Calculated properties

At the DFT-r2SCAN level, the (100) face of ZrCo₂P₂ (space group I4/mmm) (5.5 Å film) shows a calculated electronic band gap of 0.00 eV.

According to SOGGA11, SrNiSn₂ (space group P2₁/m) has a calculated electronic band gap of 0.00 eV.

At the DFT-PBEsol level, Ge3Sn2Pb3 (space group Fmm2) shows a calculated electronic band gap of 0.00 eV.

According to DFT-r2SCAN, a slab cut parallel to the (001) plane of Au₆Cu₅In (about 13 Å thick ({110} on the underlying cubic axes), with Ni for the outermost Au) has a calculated electronic band gap of 0.00 eV.

At the HISS level, a 2D sheet of LaI₃ (space group Cmcm) (1 layer) shows a calculated electronic band gap of 3.37 eV. In experiments on bulk LaI3 (Cmcm), the band gap is 3.3 eV.

According to HSEsol, Cs₂Na₂Tl₂BiSb (space group Pm) has a calculated electronic band gap of 0.60 eV.

At the DFT-HSE06 level, the (100) surface of Y2Pd2In (space group P4/mbm) (3.8 Å film) shows a calculated electronic band gap of 0.00 eV.

At the r2SCANh level, SrBi₂O₄ (space group C2/m) shows a calculated electronic band gap of 3.71 eV.

According to HISS, the (010) surface of CdHg2Zn2Se5 (space group Imm2) (4.2 Å film) has a calculated electronic band gap of 2.49 eV.

At the DFT-PBEsol level, the (010) face of Ta₃Nb₂VC₆ (space group C2/m) (4.7 Å film) shows a calculated electronic band gap of 0.00 eV.

At the DFT-HSE06 level, SrAu₂SnSe₄ (space group I222) shows a calculated electronic band gap of 1.59 eV.

According to DFT-HSE06, Zn₃As₂O₈ (space group P1̄) has a calculated electronic band gap of 4.07 eV.

At the DFT-HSE06 level, a slab cut parallel to the (100) plane of Rb₂PBr₅ (about 12 Å thick (on the ordered crystal's own axes), with Cl for the outermost Br) shows a calculated electronic band gap of 3.07 eV.

According to DFT-HSE06, the (010) face of FeCoPt₂ (space group Cm) (4.0 Å film) has a calculated electronic band gap of 0.00 eV.

According to HSEsol+SOC, Ta₈Rh₂GaSn (space group P422) has a calculated electronic band gap of 0.00 eV.

At the r2SCANh level, BaSrBi₄O₈ (space group Cm) shows a calculated electronic band gap of 3.70 eV.